DFT results

Q: What does PBE give for B2NP (P3m1)?
A: The formation enthalpy is -0.25 eV/atom.

Task: estimate the r2SCAN result for ordered Al0.5Ga1.5O3 (R3) (remark: doubtful: it includes the strain energy of another functional's geometry).
Answer: formation enthalpy -2.36 eV/atom

Task: estimate the revPBE result for Re3V3Pt2 (P-6m2) (remark: doubtful: it includes the strain energy of another functional's geometry).
Answer: formation enthalpy -0.20 eV/atom

Q: What does MACE-MPA-0 (machine-learned potential) give for ordered VSe1.5Te0.5 (Pmn21) (remark: doubtful: it includes the strain energy of another functional's geometry)?
A: The formation enthalpy is -0.58 eV/atom.

Task: estimate the r2SCAN result for VWMoSi6 (Fmm2) (remark: doubtful: it includes the strain energy of another functional's geometry).
Answer: formation enthalpy -0.39 eV/atom

Q: What does TPSS give for ordered PbSe0.75Te0.25 (R-3m) (remark: doubtful: it includes the strain energy of another functional's geometry)?
A: The formation enthalpy is -0.53 eV/atom.

Q: What does PET-OMAD-S (machine-learned potential) give for PdIn2Sn2 (I4mm)?
A: The formation enthalpy is -0.19 eV/atom.

Task: estimate the LDA result for Heusler Co2MnSi (Fm-3m).
Answer: formation enthalpy -0.43 eV/atom
Experiment gives it a formation enthalpy of -169 kJ/mol, or -0.439 eV per atom (at 298 K, by direct synthesis calorimetry).

Task: estimate the SCAN result for ordered Mg0.5Hg0.5Te5 (C2/m) (remark: doubtful: it includes the strain energy of another functional's geometry).
Answer: formation enthalpy -0.05 eV/atom

Task: estimate the MS2 result for FeB-type MnB (Pnma) (remark: doubtful: it includes the strain energy of another functional's geometry).
Answer: formation enthalpy -0.45 eV/atom
Experimentally, it has a formation enthalpy of -75.3 kJ/mol (orthorhombic, 298.15 K).

Q: What does PBEsol give for Nb2S5 (Pbam)?
A: The formation enthalpy is -0.63 eV/atom.

Task: estimate the MACE-MPA-0 (machine-learned potential) result for ScCN (C2/m).
Answer: formation enthalpy -0.54 eV/atom

Q: What does PBEsol give for Al2S2Te (I41md)?
A: The formation enthalpy is -0.86 eV/atom.

Q: What does PET-MAD-S 1.6 (machine-learned potential) give for Zr3Sn3N8 (Imm2)?
A: The formation enthalpy is -0.83 eV/atom.

Task: estimate the PBE result for LaFe9P5 (P63/mmc).
Answer: formation enthalpy -0.62 eV/atom

Task: estimate the rev-vdW-DF2 result for SbTaAs2I2 (P-6m2) (remark: doubtful: it includes the strain energy of another functional's geometry).
Answer: formation enthalpy -0.10 eV/atom

Task: estimate the PBE result for Pb2BiPS6 (C2/m).
Answer: formation enthalpy -0.12 eV/atom

Q: What does PBE+D3(BJ) give for Sb2Sr2MgFe2O8 (I4/mmm)?
A: The formation enthalpy is -1.76 eV/atom.

Task: estimate the PBE result for TiMnN (I-4m2).
Answer: formation enthalpy -0.82 eV/atom

Task: estimate the SevenNet-0 (machine-learned potential) result for YGa4N5 (R-3m).
Answer: formation enthalpy -0.33 eV/atom

Task: estimate the PBE result for ordered Ta0.5Nb0.5P (C2).
Answer: formation enthalpy -1.01 eV/atom

Task: estimate the PBEsol result for ScGa3C3 (P-6m2).
Answer: formation enthalpy 0.62 eV/atom

Task: estimate the MACE-MPA-0 (machine-learned potential) result for MnNiS2 (Imma).
Answer: formation enthalpy -0.36 eV/atom

Q: What does PBEsol give for B5AlSb6 (Cm)?
A: The formation enthalpy is 0.39 eV/atom.